Compound & System & Functional & Antiferromagnetic ordering temperature T_N by HSE06 total-energy mapping [K] & expt. \\
\hline
cobalt aluminate spinel & transition: Néel & HSE06 fit to orders, Monte Carlo & 7 & Néel temperature 9.8 K (with about 6% of the Co swapped with Al, by NMR and neutron diffraction, on a powder) \\